DFT results

B20 OsSi by HSE06+D3 → average volume per atom 12.8 Å^3/atom; vs measured: volume 13.22 Å³/atom (diffraction)
La3S4 in I-43d by AM05 → average volume per atom 22.9 Å^3/atom; vs measured: volume 23.76 Å³/atom (diffraction)
LaCuOSe in P4/nmm by DFT (PBEsol) → average volume per atom 17.4 Å^3/atom; vs measured: volume 18.19 Å³/atom (diffraction)
orthorhombic LaNi12B6 in Cmc2_1 by DFT (r2SCAN) → average volume per atom 10.2 Å^3/atom; vs measured: volume 10.37 Å³/atom (diffraction)
trigonal Bi4GeTe7 in P-3m1 by DFT (PBEsol) → average volume per atom 32.2 Å^3/atom
cubic ErPt3 in Pm-3m by DFT (PBEsol) → average volume per atom 16.5 Å^3/atom; vs measured: volume 16.63 Å³/atom (diffraction)
double perovskite Sr2YTaO6 by PBE0 → average volume per atom 14.0 Å^3/atom; vs measured: volume 14.04 Å³/atom (293 K, diffraction)
yttrium gallium garnet (Y3Ga5O12) by DFT (r2SCAN) → average volume per atom 11.6 Å^3/atom; vs measured: volume 11.55 Å³/atom (diffraction)